## Ta2Nb2CuAgAl10 (I4/mmm), +2% biaxial strain in the (001) plane
PW91 results
calculated band-gap energy: 0.00 eV

## Mg3Pb3Zn2S8 (#12), on the lattice of Mg3Cd3Zn2S8
r2SCAN meta-GGA results
calculated band-gap energy: 0.90 eV

## MgZnO2 (P4/mmm)
HSE06 hybrid DFT results
calculated band-gap energy: 3.65 eV
measured: Mg0.5Zn0.5O (alloy): band gap 4.5 eV (film, metastable solid solution)

## MnFe3B4 (#6)
revPBE results
calculated band-gap energy: 0.00 eV

## PbBi2TiO6 (#155), at 6 GPa
r2SCAN meta-GGA results
calculated band-gap energy: 0.98 eV

## MnFe2Ni3 (C2/m), -1.5% biaxial strain in the (100) plane, other dimensions held
r2SCAN meta-GGA results
calculated band-gap energy: 0.00 eV

## Th5Sb3 (#193)
WC results
calculated band-gap energy: 0.00 eV

## cubic Laves phase NbCr2, +1% biaxial strain in the (111) plane
GGA-PBE results
calculated band-gap energy: 0.00 eV

## TiNb7N8 (#10)
GGA-PBE results
calculated band-gap energy: 0.00 eV

## LiNbWO6 (#146)
HSE06@PBE results
calculated band-gap energy: 4.55 eV

## Ru2CoNiAl4 (Cmmm), -2% biaxial strain in the (001) plane
r2SCAN meta-GGA results
calculated band-gap energy: 0.00 eV

## CoMnFeS4 (#74)
WC results
remark: not the ground state
calculated band-gap energy: 0.00 eV

## ordered Mg0.25Cd0.75S (#160), +2.4% uniaxial strain along [0001]
GGA-PBE results
calculated band-gap energy: 1.53 eV

## zinc-blende HgSe (F-43m), at 1 GPa
HSEsol results
calculated band-gap energy: 0.00 eV
measured: HgSe (F-43m) at ambient pressure: band gap 0.0 eV (zero-gap material)

## rutile-type MgH2
PBE0+D3(BJ) results
calculated band-gap energy: 5.50 eV

## Ge2SbAsTe5 (#156)
GW (G₀W₀@PBE) results
remark: doubtful: the step to a band edge, which was taken from another method's bands, may not hold here
calculated band-gap energy: 0.21 eV

## Ga4AlP4As (#44)
GGA-PBEsol results
calculated band-gap energy: 1.36 eV

## SnSiS2Se2 (C2), +3% biaxial strain in the (001) plane
HSE06@PBE results
calculated band-gap energy: 2.59 eV

## Cr2MoN3 (#71)
GGA-PBEsol results
calculated band-gap energy: 0.00 eV

## Al2NP (#156)
PBEsol0 results
calculated band-gap energy: 0.76 eV

## wurtzite ZnO (#186), +2% uniaxial strain along [11-20]
GW (G₀W₀@PBE) results
calculated band-gap energy: 1.74 eV
measured: unstrained ZnO (wurtzite, P63mc): band gap 3.38 eV

## BiInSe2Te, freestanding sheet, +0.5% biaxial strain in its plane
PBE0@PBE results
calculated band-gap energy: 2.11 eV

## In2AlPAs2 (#8), at 3 GPa
GGA-PBEsol results
calculated band-gap energy: 0.99 eV

## ZrTi3O8 (P1)
B3LYP results
calculated band-gap energy: 4.41 eV

## HfSnSi2O8 (#71)
RPBE results
calculated band-gap energy: 1.82 eV

## YbMg2Bi2 (#164), -2.4% biaxial strain in the (0001) plane
HSE06 hybrid DFT results
remark: 4f levels left out
calculated band-gap energy: 1.08 eV
measured: unstrained YbMg2Bi2 (P-3m1): band gap 0.3 eV (powder, thermal gap from Arrhenius fit of intrinsic resistivity)

## Cd2ZnS2Se (#44)
HSE06@PBE results
calculated band-gap energy: 2.08 eV

## LaBiAl2O6 (#121)
HSE06@PBE results
calculated band-gap energy: 3.91 eV

## La2LuAlO6 (C2/m)
GGA-PBEsol results
calculated band-gap energy: 3.77 eV

## PtMoSe4, freestanding sheet
WC results
calculated band-gap energy: 0.00 eV

## KMgYN2 (P-4m2), at 2 GPa
GGA-PBEsol results
calculated band-gap energy: 1.23 eV

## rock-salt RbCl (Fm-3m)
GGA-PBE results
calculated band-gap energy: 4.85 eV
measured: band gap 8.2 eV (rocksalt, 80 K, direct, Γ15(3/2)-Γ1 interband threshold, optical absorption)